We ran r2SCAN meta-GGA on B1 SrO and found that its average volume per atom is 17.2 A^3/atom. Experiment gives it a volume of 14.99 Å³/atom (diffraction).
We ran r2SCAN meta-GGA on LiCa<sub>2</sub>ScC<sub>4</sub> (Immm, No. 71) and found that its average volume per atom is 14.0 A^3/atom.
We ran DFT (PBEsol) on PaTaMo<sub>2</sub> (Fm-3m, No. 225) and found that its average volume per atom is 17.8 A^3/atom.
We ran r²SCAN+rVV10 on CsCuF4 (I4/mcm) and found that its average volume per atom is 18.6 A^3/atom.
We ran r2SCAN meta-GGA on URh6Si4 (P-6m2) and found that its average volume per atom is 14.5 A^3/atom.
We ran r2SCAN meta-GGA on Li<sub>2</sub>Ti<sub>2</sub>O<sub>5</sub> (Ccc2, No. 37) and found that its average volume per atom is 13.8 A^3/atom.
When Sr<sub>4</sub>IrPt<sub>3</sub>P<sub>4</sub> (R3, No. 146) is calculated with r2SCAN meta-GGA, the average volume per atom is 21.7 A^3/atom.
When YBi<sub>2</sub>Te (P4/nmm, No. 129) is calculated with r²SCAN+rVV10, the average volume per atom is 31.2 A^3/atom.
When Li<sub>2</sub>MoO<sub>4</sub>·H<sub>2</sub>O (P2<sub>1</sub>, No. 4) is calculated with DFT (PBEsol), the average volume per atom is 12.2 A^3/atom.
When ThCN (C2/m) is calculated with r²SCAN+rVV10, the average volume per atom is 16.8 A^3/atom.
When Pt<sub>4</sub>Si (P4/nmm, No. 129) is calculated with r2SCAN meta-GGA, the average volume per atom is 15.4 A^3/atom.
We ran r²SCAN+rVV10 on Pr<sub>2</sub>Pt<sub>8</sub>B (Amm2, No. 38) and found that its average volume per atom is 17.6 A^3/atom.